DFT results

HSE06 hybrid DFT gives cubic SRO (at 2.5 GPa) a magnetic moment per atom of 0.4 μB/atom. Experiment gives SrRuO3 (orthorhombic perovskite, Pnma) at ambient pressure a saturation moment per atom of 0.32 μB (single crystal, magnetization).